Calculated properties

* cubic Zr31TiN32 in Pm-3m: DFT-PBEsol enthalpy of formation -1.93 eV/atom
* orthorhombic Ba3SiS5 in Pnma: r2SCAN+rVV10 enthalpy of formation -2.05 eV/atom
* β-Mg2V2O7: DFT-r2SCAN enthalpy of formation -2.74 eV/atom; vs experimental value: formation enthalpy -2835.9 kJ/mol (triclinic, 298 K)
* monoclinic Ti5Ge4 in P2_1/c, non-spin-polarized: DFT-r2SCAN enthalpy of formation -0.73 eV/atom
* YSc3O6 in P21/m: DFT-r2SCAN enthalpy of formation -3.83 eV/atom
* trigonal Mn2Pd7Sn3 in P-3m1: DFT-r2SCAN enthalpy of formation -0.51 eV/atom
* triclinic NiAsO3 in P1: DFT-r2SCAN enthalpy of formation -1.25 eV/atom
* Cu2GaAlO4 in P2/m: DFT-r2SCAN enthalpy of formation -1.89 eV/atom
* rhombohedral Sr2Au6Zn3 in R-3c: DFT-r2SCAN enthalpy of formation -0.59 eV/atom
* tetragonal Ba2Hg in I4/mmm: r2SCAN+rVV10 enthalpy of formation -0.44 eV/atom
* tetragonal K2ZnSiTe4 in I-42m: DFT-HSE06 enthalpy of formation -0.72 eV/atom
* tetragonal RhCu2Zn5 in I4/mmm: r2SCAN+rVV10 enthalpy of formation -0.24 eV/atom
* alpha-LaB3O6: DFT-r2SCAN enthalpy of formation -2.98 eV/atom
* orthorhombic HfFeP in Pnma, non-spin-polarized: r2SCAN+rVV10 enthalpy of formation -0.96 eV/atom
* orthorhombic TlAgSe in Pnma: DFT-HSE06 enthalpy of formation -0.31 eV/atom; vs experimental value: formation enthalpy -74.3 kJ/mol (298 K, EMF)
* α-NaFeO2-type SrHfN2: r2SCAN+rVV10 enthalpy of formation -1.68 eV/atom